Simulation summary

1. PbO, sheet, -0.5% biaxial strain in its plane: HSE06 hybrid DFT calculated band-gap energy 3.44 eV
2. Li5SbO5 (space group C2/m, no. 12): DFT (PBEsol) calculated band-gap energy 3.09 eV
3. SnSi11 (space group R3, no. 146), (0001) biaxial strain, ε = +3%: HSE06 hybrid DFT calculated band-gap energy 0.83 eV
4. VTaS5 (space group P2/m, no. 10): HSEsol calculated band-gap energy 0.00 eV
5. Pb2ZrTiO6 (space group P4mm): HSE06 hybrid DFT calculated band-gap energy 3.51 eV
6. GaIn2P3 (space group P3m1, no. 156): DFT (PBE) calculated band-gap energy 0.42 eV
7. BaB2ZrO6 (space group R-3, no. 148): HSEsol calculated band-gap energy 6.11 eV
8. Au2Rh2CTe (space group P4mm, no. 99): DFT (PBEsol) calculated band-gap energy 0.00 eV
9. ilmenite-type SnMnO3 (space group R-3, no. 148): HSE03 calculated band-gap energy 2.12 eV
10. Ni5Co4Fe2Mn (space group Pmmm, no. 47), at 4 GPa: DFT (PBE) calculated band-gap energy 0.00 eV
11. AlGa2InO6 (space group R3, no. 146): HSE06@PBE calculated band-gap energy 4.60 eV
12. Ba3SrTe4 (space group Pm-3m), +1% uniaxial strain along [110]: HSE06@PBE calculated band-gap energy 2.16 eV
13. ZrTiSi2 (space group Pmc21): rev-vdW-DF2 calculated band-gap energy 0.00 eV
14. Re3W (space group P4/mmm, no. 123): LAK calculated band-gap energy 0.00 eV
15. SnZrBa2O6 (space group Fm-3m, no. 225), (001) biaxial strain, ε = +1%: HSE06@PBE calculated band-gap energy 5.34 eV; vs measured: unstrained BaZr0.5Sn0.5O3 (alloy, Pm-3m): band gap = 4.2 eV (UV-vis diffuse reflectance at room temperature)
16. TiSiSe4 (space group P2, no. 3): DFT (PBEsol) calculated band-gap energy 0.50 eV
17. zinc-blende AlP (space group F-43m, no. 216), under biaxial strain of +1.6% in the (001) plane, other dimensions fixed: HSE06 hybrid DFT calculated band-gap energy 2.31 eV; vs measured: unstrained AlP (F-43m): band gap = 2.5 eV (0 K)
18. BiCd2Ba2AsF2 (space group P4mm, no. 99), (001) biaxial strain, ε = +1%: HSE06@PBE calculated band-gap energy 0.97 eV
19. TaLuO4 (space group P-4m2, no. 115), at 15 GPa: HSE06@PBE calculated band-gap energy 4.46 eV
20. AlGa3InPAs4 (space group Cm, no. 8): HSE06@PBE calculated band-gap energy 1.25 eV
21. MoWSe4 (space group Pmmn, no. 59): PBE+D3(BJ) calculated band-gap energy 0.80 eV; vs measured: Mo0.5W0.5Se2 (monolayer, P63/mmc): optical gap = 1.63 eV (monolayer, 12 K, photoluminescence)
22. SnIn4Cu3 (space group P4mm, no. 99): rev-vdW-DF2 calculated band-gap energy 0.00 eV
23. Al2LuYO6 (space group P-3m1, no. 164), (0001) biaxial strain, ε = -1.6%: HSE06@PBE calculated band-gap energy 5.50 eV
24. Mg3SSeTe (space group P3m1, no. 156): revPBE+D3(BJ) calculated band-gap energy 1.72 eV